compound; symmetry; case; theory; remark; atomic volume [Å³/atom]; measured
w-indium nitride; -; -; GGA-PBE; -; 16.0; volume 15.39 Å³/atom (diffraction)
cubic perovskite strontium cobaltite; Pm-3m, #221; -; GGA-PBEsol; -; 10.7; volume 11.23 Å³/atom (diffraction)
trigonal PbGe7; P3m1, #156; -; MACE-MPA-0 (machine-learned potential); -; 25.5; -
trigonal ordered W0.75Mo0.25S1.75Se0.25; P3m1, #156; (0001)-plane biaxial strain: +1%; MACE-MPA-0+D3(BJ) (machine-learned potential); -; 18.5; -
cristobalite-like boron arsenate; -; uniaxial [110] strain of +1%; PET-OMAD-S+D3(BJ) (machine-learned potential); -; 11.4; unstrained BAsO4 (I-4): volume 11.26 Å³/atom (diffraction)
LaBaAlTiO6; F-43m; -; SCAN; -; 11.8; -
dolomite CaMgC2O6; R-3; -1.2% biaxial strain in the (0001) plane; r2SCAN+rVV10; -; 10.4; unstrained CaMgC2O6 (R-3): volume 10.67 Å³/atom (297 K, diffraction)
monoclinic ordered Hf0.25Zr0.25Ti0.5Si; Pm, #6; -; PET-OMAD-S (machine-learned potential); -; 15.9; -
GeSi5; P2/m; -; r²SCAN; -; 20.5; -
rhombohedral ordered InP0.2As0.2Sb0.6; R3m, #160; -; GGA-PBEsol; -; 31.4; -
zinc-blende gallium arsenide; -; -; AM05; -; 22.8; volume 22.59 Å³/atom (diffraction)
orthorhombic ordered Sc0.5In0.5N; Imma, #74; -; SevenNet-l3i5+D3(BJ) (machine-learned potential); -; 12.0; -
Li3N-type sodium nitride; -; -; SevenNet-0 (machine-learned potential); -; 20.7; Na3N (Pm-3m): volume 26.37 Å³/atom (293 K, diffraction)
monoclinic GaAl2BAs4; Cm, #8; -; PBE+D3; -; 21.2; -
trigonal InGa2PAs2; P3m1, #156; uniaxial [11-20] strain of +1%; PET-OMat-S (machine-learned potential); -; 24.9; -
TaNO; C2/m; +1.6% biaxial strain in the (001) plane; GGA-PBEsol; -; 13.7; unstrained TaNO (C2/m): volume 13.51 Å³/atom (diffraction)
Pb7S5Te2; C2/m; -; PET-OMat-S (machine-learned potential); -; 29.4; -
hexagonal MoN (molybdenum mononitride); P63/mmc, #194; under 4 GPa; PET-OMAD-S (machine-learned potential); -; 9.7; MoN (P63mc) at ambient pressure: volume 10.01 Å³/atom (diffraction)
CrMn3Te4; C2/m; -; LDA; -; 19.1; -
cubic aluminum phosphide; -; (111)-plane biaxial strain: -0.8%; GFN1-xTB (tight binding); -; 21.2; -
Sc3YIn2Ga3N9; P31m; -; PET-MAD-S 1.6 (machine-learned potential); -; 11.3; -
tetragonal Co2NCl; P-4m2, #115; -; PET-OMat-S (machine-learned potential); -; 13.1; -
Mg4STe3; P-4m2; -0.75% biaxial strain in the (001) plane; GGA-PBE; -; 31.0; -
monoclinic Ga2Al2SiO8; Cm, #8; (001)-plane biaxial strain: -0.75%; GGA-PBEsol; -; 10.0; -
chalcopyrite CuGaSe2; I-42d; +2% biaxial strain in the (001) plane; MACE-MPA-0 (machine-learned potential); -; 23.0; unstrained CuGaSe2 (I-42d): volume 21.76 Å³/atom (293 K, diffraction)
Ge2BiGaTe5; P3m1; -; rev-vdW-DF2; -; 29.2; -
cubic ordered Si0.5Sn0.5; Fm-3m, #225; (001)-plane biaxial strain: +1.5%; GGA-PBE; -; 23.2; -
tetragonal LaTi2TaO8; I-4m2, #119; -; PBEsol+U; -; 13.1; -
orthorhombic PbTiO2S; Pmm2, #25; -; GGA-PBEsol; -; 15.9; -
orthorhombic WRuO4; Cmmm, #65; (001)-plane biaxial strain: -1.2%; GGA-PBE; -; 11.0; -
orthorhombic CoMnFeS4; Imma, #74; -; MACE-MPA-0 (machine-learned potential); not the ground state; 15.1; -
FeCo3PtNi3; P-4m2; -; GGA-PBEsol; -; 11.1; -